Computed values

crystal	symmetry	system	functional	remark	result	experiment
MnFe2Co3	P4/mmm	-1.2% biaxial strain in the (110) plane	LDA	-	mean density of states in a window of roughly ±0.2 eV centred on E_F 0.354 states/eV per atom; electron spin polarization in an energy window around E_F 17.77 %; highest spin moment of any atom 3.289 μ_B	-
AuNiSb₂	P3̄m1, no. 164	-	HISS	-	mean density of states in a window of roughly ±0.2 eV centred on E_F 0.318 states/eV per atom; mean Fermi speed 9.008 10⁵ m/s	-
Ti₃ZnAl₂	P4/mmm, no. 123	-	r²SCAN+SOC	-	mean density of states in a window of roughly ±0.2 eV centred on E_F 0.794 states/eV per atom	-
BaInGe	P3m1	-	HSE	-	mean density of states in a window of roughly ±0.2 eV centred on E_F 0.372 states/eV per atom; mean Fermi speed 6.314 10⁵ m/s	-
Sc3Cu2Zn	P4/mmm	+1% uniaxial strain along [110], other dimensions held	HSE	-	mean density of states in a window of roughly ±0.2 eV centred on E_F 0.511 states/eV per atom; energy difference ΔE with respect to the unstrained lattice 0.850 meV/atom; applied uniaxial stress (σ > 0 for tension) 1.484 GPa	-
Au₂PtIn	I4/mmm, no. 139	-	SCAN	-	mean density of states in a window of roughly ±0.2 eV centred on E_F 0.351 states/eV per atom; mean Fermi speed 9.486 10⁵ m/s	-
Nb5W2	R-3m	-	r²SCAN+rVV10	-	mean density of states in a window of roughly ±0.2 eV centred on E_F 0.961 states/eV per atom	-
2H-TaSe2	P63/mmc	+3.38% shear strain between [1-100] and [0001]	rVV10	-	mean density of states in a window of roughly ±0.2 eV centred on E_F 0.865 states/eV per atom; energy difference ΔE with respect to the unstrained lattice 0.544 meV/atom; τ 0.221 GPa	-
ScIr₂Ga	Fm3̄m, no. 225	under biaxial strain of +1% in the (110) plane	HSE	-	mean density of states in a window of roughly ±0.2 eV centred on E_F 0.069 states/eV per atom; energy difference ΔE with respect to the unstrained lattice 3.728 meV/atom; average in-plane stress (σ_xx + σ_yy)/2 (tensile > 0) 3.956 GPa	-
Ba₂CuS₃	Immm, no. 71	-	HSE	-	mean density of states in a window of roughly ±0.2 eV centred on E_F 0.093 states/eV per atom; VRH shear modulus G 26.58 GPa; modulus of elasticity (Hill average) 67.40 GPa; Hill-averaged Poisson ratio 0.268; polycrystalline longitudinal sound velocity 4.328 km/s; shear sound speed (polycrystalline) 2.437 km/s	-
In₂HfN₃	P3̄m1, no. 164	-	mTASK	-	mean density of states in a window of roughly ±0.2 eV centred on E_F 0.268 states/eV per atom	-
Heusler NbCo₂Al	-	-	WC	-	mean density of states in a window of roughly ±0.2 eV centred on E_F 0.370 states/eV per atom; mean Fermi speed 3.015 10⁵ m/s; electron spin polarization in an energy window around E_F 48.16 %; highest spin moment of any atom 0.941 μ_B	ordered moment 0.67 μB (for Co)
pentacopper silicide	Cmmm, no. 65	-	r²SCAN	-	mean density of states in a window of roughly ±0.2 eV centred on E_F 0.298 states/eV per atom	-
Sr2Cu	I4/mcm	-	HISS	-	mean density of states in a window of roughly ±0.2 eV centred on E_F 0.679 states/eV per atom	-
Y₂ScRh₃	P4/mmm, no. 123	-	GGA-PBEsol	-	mean density of states in a window of roughly ±0.2 eV centred on E_F 0.452 states/eV per atom; VRH shear modulus G 40.59 GPa; modulus of elasticity (Hill average) 110.3 GPa; elastic modulus C11 187.1 GPa; elastic modulus C12 88.98 GPa; elastic modulus C13 112.4 GPa	-
NbRu₂	Immm, no. 71	-	AM05	-	mean density of states in a window of roughly ±0.2 eV centred on E_F 1.319 states/eV per atom; mean Fermi speed 3.515 10⁵ m/s	-
Ga5N4As	I-4m2	-	N12	-	mean density of states in a window of roughly ±0.2 eV centred on E_F 0.086 states/eV per atom	-
Mn₂FeZn	P4/mmm, no. 123	-	HSE	doubtful: it relaxed to a cell whose proportions differ from the given one's by over 8%	mean density of states in a window of roughly ±0.2 eV centred on E_F 0.264 states/eV per atom; electron spin polarization in an energy window around E_F -1.55 %; VRH shear modulus G 54.85 GPa; modulus of elasticity (Hill average) 136.0 GPa; elastic modulus C11 139.3 GPa; elastic modulus C12 32.59 GPa	-
Ta4C3Si	Pmm2	-	r²SCAN	-	mean density of states in a window of roughly ±0.2 eV centred on E_F 0.278 states/eV per atom	-
PdFeOTe	P4/nmm, no. 129	-	LDA+U	-	mean density of states in a window of roughly ±0.2 eV centred on E_F 0.467 states/eV per atom; electron spin polarization in an energy window around E_F -1.54 %; highest spin moment of any atom 3.720 μ_B	-
TaZnAg	P4/nmm, no. 129	-	LDA	-	mean density of states in a window of roughly ±0.2 eV centred on E_F 0.584 states/eV per atom	-
Zr₂VN₃	Amm2, no. 38	-	GGA-PBEsol	-	mean density of states in a window of roughly ±0.2 eV centred on E_F 0.584 states/eV per atom; VRH shear modulus G 150.6 GPa; modulus of elasticity (Hill average) 378.9 GPa; direction-averaged ω_p 3.364 eV; direction-averaged resistivity scaling figure of merit (ρ_0λ) 14.37 10⁻¹⁶ Ω m²; Hill-averaged Poisson ratio 0.258	-
MgCuGa	P6̄2m, no. 189	cell parameters taken from MgCuAl	HSE	-	mean density of states in a window of roughly ±0.2 eV centred on E_F 0.260 states/eV per atom	-
PdAuAgIn	I4̄m2, no. 119	-	r²SCAN-L	-	mean density of states in a window of roughly ±0.2 eV centred on E_F 0.374 states/eV per atom; mean Fermi speed 9.782 10⁵ m/s	-